Calculated properties

Pb₂SnSe₃ (space group P-3m1, no. 164) by PBE => K_0 47 GPa
MgZn4S4Se (space group R3m) by PBEsol => ρ_calc 3.994 g cm⁻³, mean nearest-neighbour distance 2.344 Å, a-axis length 3.865 Å, cell length c 47.53 Å, mean distance d_avg of the 4 nearest atoms from the Mg site 2.414 Å
PbMnPtO4 (space group Pbam) by PBE+U => maximum spin magnetic moment on a single atom 4.590 μ_B
Ta₈C₃N₅ (space group Pmmm, no. 47), Pmmm order with 58% unlike pairs by LDA (remark: doubtful: it includes the strain energy of another functional's geometry) => formation energy from the elements -1.1 eV atom⁻¹
CdCl2-type CdBr2 (space group R-3m) by rev-vdW-DF2 => elastic stiffness c33 23.68 GPa, elastic stiffness c44 6.23 GPa, ν_VRH 0.292
SnCd₄SeTe₄ (space group R3m, no. 160) by LDA => average volume per atom 26 Å³ per atom
zinc-blende CdTe, on the lattice of HgTe by r2SCAN => mean nearest-neighbour distance 2.848 Å, mean distance d_avg of the 4 nearest atoms from the Cd site 2.848 Å
HgS (space group P6₃mc, no. 186) by Stillinger-Weber (force field) => average volume per atom 25 Å³ per atom; vs experimental value: HgS (F-43m): volume = 25.05 Å³/atom (diffraction)
WMo3Se2Te6 (space group P3m1), +1.5% uniaxial strain along [1-100] by rev-vdW-DF2 => average volume per atom 24 Å³ per atom
LaFeO₃ (space group Pm-3m, no. 221) by PBEsol => average volume per atom 11 Å³ per atom; vs experimental value: LaFeO3 (Pnma): volume = 12.11 Å³/atom (diffraction)
GaBP₂ (space group R3m, no. 160) by PET-OMat-S (machine-learned potential) => elastic stiffness c44 67.46 GPa, ν_VRH 0.218, hardness (Vickers, empirical estimate) 10.94 GPa, longitudinal sound velocity v_l (polycrystalline) 7.386 km s⁻¹, polycrystalline transverse sound velocity 4.435 km s⁻¹, Debye temperature from elastic constants 578.9 K
Mg₃SeTe₂ (space group P3m1, no. 156) by PBE => Debye temperature from elastic constants 205.2 K
ZnCl₂, 2D sheet by r2SCAN => formation energy from the elements -1.3 eV atom⁻¹
YGaP₂ (space group P3m1, no. 156) by PET-OMat-S (machine-learned potential) => average volume per atom 26 Å³ per atom
ScInGa₂O₆ (space group R3, no. 146) by PET-MAD-S 1.6 (machine-learned potential) => average volume per atom 11 Å³ per atom
FeMn₂CSn (space group P4/mmm, no. 123) by LDA => net spin moment 0.5 Bohr magnetons per atom
Ba₃Ti₂O₇ (space group Fmm2, no. 42), +1% biaxial strain in the (001) plane by PBEsol => computed bandgap energy 2.2 eV
GaSb (space group Immm, no. 71) by LDA => formation energy from the elements 0.0 eV atom⁻¹; vs experimental value: GaSb (ZnS type, F-43m): formation enthalpy = -41.7 kJ/mol (298 K)
IrCoSi2 (space group P21), on the lattice of IrCoGe2 by HSE06 => computed bandgap energy 0.0 eV
ordered Si₀.₅Ge₀.₂₅Sn₀.₂₅ (space group P-4m2, no. 115), -0.8% uniaxial strain along [110] by PBE => total energy per atom referenced to zero strain 0.454 meV/atom, σ_uniaxial (tensile > 0) -0.682 GPa
HfWN2 (space group P-6m2), P-6m2 order with 25% unlike pairs by PET-MAD-S 1.6 (machine-learned potential) => average volume per atom 11 Å³ per atom
LiAu (space group I4₁/amd, no. 141) by PET-OMat-S (machine-learned potential) => E − E(CsCl-type) 43.75 meV/atom
CuAu-ordered GaP₀.₅As₀.₅ by PBEsol => formation energy from the elements -0.4 eV atom⁻¹
BaPbTi₂O₆ (space group Imm2, no. 44), -1.5% biaxial strain in the (001) plane by PBE0 => computed bandgap energy 4.4 eV